Computed values

Formula	Symmetry	Case	Method	Remark	Result	measured
SnZnO2	P4mm	at 1.5 GPa	DFT-LDA	-	harmonic mean of the directional hole effective masses 0.811 m0	-
Ga2Al2AsSb3	Pm	-	MACE-MPA-0 (machine-learned potential)	without LO-TO splitting	ω_max(Γ) 311 1/cm	-
C15 YFe2	Fd-3m	-	DFT (PBE)	-	cell volume per atom 16 Å³ per atom	-
Mg3HgS3Se	Pm	-	DFT (PBE)	-	E_form -1.2 eV atom⁻¹	-
Hg4Cr2As3I3	Pm	in the ferromagnetic phase	DFT (PBEsol)	-	cell volume per atom 30 Å³ per atom	-
gadolinium mononitride (GdN)	Fm-3m	biaxial ε∥ = -4.5%, (001) plane	DFT (PBE)	-	electronic density of states near the Fermi level (within about 0.2 eV) 0.089 states/eV per atom; spin polarization near the Fermi level 50.97 %; largest atomic spin magnetic moment 6.933 Bohr magnetons	GdN (Fm-3m): ordered moment = 7 μB (film, 79.4 nm, for Gd, SQUID saturation magnetisation)
ε-copper(I) antimonide	Pmmn	-	MACE-MPA-0 (machine-learned potential)	-	E_form 0.1 eV atom⁻¹	Cu3Sb (phase not stated): formation enthalpy = -2.5 kcal/mol (298 K)
Cd2MgZnS4	P2221	-	PBE+D3(BJ)	doubtful: it includes the strain energy of another functional's geometry	E_form -0.9 eV atom⁻¹	-
lithium orthothiophosphate (Li3PS4)	I-42m	+2% [110] uniaxial strain	optB88-vdW	-	cell volume per atom 20 Å³ per atom	-
Ag2H2PCl	Pm	biaxial ε∥ = -0.5%, (100) plane	PBE+D3(BJ)	-	maximum first-shell bond length around chlorine 1.409 Å	-
PbSi5C2Ge4	Cm	-	DFT (PBEsol)	-	calculated band-gap energy 0.0 eV	-
La2CoAlO6	P4/mmm	-	DFT (PBEsol)	-	electronic density of states near the Fermi level (within about 0.2 eV) 0.343 states/eV per atom; spin polarization near the Fermi level -73.89 %	-